DFT results

Q: What does PBE give for Ti<sub>3</sub>TaO<sub>8</sub> (space group P2/m)?
A: The maximum local spin moment is 0.315 μ_B.

Q: What does PBE+U give for V<sub>2</sub>Mn<sub>2</sub>O<sub>3</sub>F<sub>9</sub> (space group P1)?
A: The maximum local spin moment is 3.980 μ_B.

Task: estimate the PBE+U result for GdCo<sub>2</sub>Ga<sub>3</sub> (space group Cmcm).
Answer: maximum local spin moment 6.940 μ_B

Q: What does PBEsol give for NiBi2SnO6 (space group R3)?
A: The maximum local spin moment is 1.538 μ_B.

Q: What does PBEsol give for a sheet of MgNiClBr3?
A: The maximum local spin moment is 1.362 μ_B.

Q: What does HSE06 give for a sheet of vanadium(IV) selenide (VSe<sub>2</sub>) (+1% biaxial strain in its plane) (remark: not the ground state)?
A: The maximum local spin moment is 1.278 μ_B.

Task: estimate the PBEsol result for NaMn<sub>2</sub>InTe<sub>4</sub> (space group I-42m) (+4.5% uniaxial strain along [110]).
Answer: maximum local spin moment 4.033 μ_B

Q: What does PBE give for Ti3Ni3B (space group Fd-3m)?
A: The maximum local spin moment is 0.000 μ_B.

Q: What does PBE give for alpha-TeVO4 (space group P21/c)?
A: The maximum local spin moment is 0.996 μ_B.

Task: estimate the PBE+U result for EuNi2Ga (space group Pnma).
Answer: maximum local spin moment 6.720 μ_B

Task: estimate the r²SCAN result for LiInMn<sub>4</sub>O<sub>10</sub> (space group Pm).
Answer: maximum local spin moment 3.650 μ_B

Task: estimate the PBEsol+U result for Mn<sub>2</sub>Ta<sub>2</sub>O<sub>7</sub> (space group Fd-3m) (spins alternating (001) planes).
Answer: maximum local spin moment 4.671 μ_B and ΔE vs. FM start -2.48 meV per Mn atom

Q: What does r²SCAN give for Fe<sub>2</sub>Tl<sub>2</sub>F<sub>7</sub> (space group Imma)?
A: The maximum local spin moment is 4.160 μ_B.

Q: What does PBE give for CaNi<sub>2</sub>B<sub>2</sub> (space group Fddd)?
A: The maximum local spin moment is 0.000 μ_B.

Task: estimate the HSE06 result for a sheet of Mn<sub>2</sub>VSbS<sub>5</sub>.
Answer: maximum local spin moment 4.473 μ_B

Q: What does PBE+U give for Li<sub>2</sub>FeO<sub>2</sub>F (space group P-3m1)?
A: The maximum local spin moment is 4.280 μ_B.

Q: What does PBEsol give for ε-LiV<sub>2</sub>O<sub>5</sub>?
A: The maximum local spin moment is 0.495 μ_B.

Q: What does r²SCAN give for Li<sub>4</sub>MnFe<sub>3</sub>O<sub>8</sub> (space group P-1)?
A: The maximum local spin moment is 4.090 μ_B.

Q: What does PBEsol give for Li<sub>2</sub>MgMn<sub>3</sub>O<sub>8</sub> (space group R-3m) (-2.4% biaxial strain in the (0001) plane)?
A: The maximum local spin moment is 2.697 μ_B.
Measurements on unstrained Li2MgMn3O8 (cation-ordered cubic spinel, P4332) find an ordered moment of 3 μB (powder, for Mn, 1.8 K, SQUID magnetisation isotherm up to 7 T).

Q: What does r²SCAN give for Mn<sub>2</sub>Ga<sub>4</sub>O<sub>9</sub> (space group Pbam)?
A: The maximum local spin moment is 3.740 μ_B.

Q: What does HSE06 give for LaGdO2S (space group P3m1)?
A: The maximum local spin moment is 6.853 μ_B.

Task: estimate the PBE result for Cs7CrAs4 (space group Pmn21).
Answer: maximum local spin moment 0.000 μ_B

Task: estimate the PBE+U result for SrCrAlO<sub>4</sub> (space group C2).
Answer: maximum local spin moment 2.900 μ_B

Q: What does PBE+rVV10L give for WTi2ReS8 (space group P-6m2, hexagonal)?
A: The maximum local spin moment is 0.422 μ_B.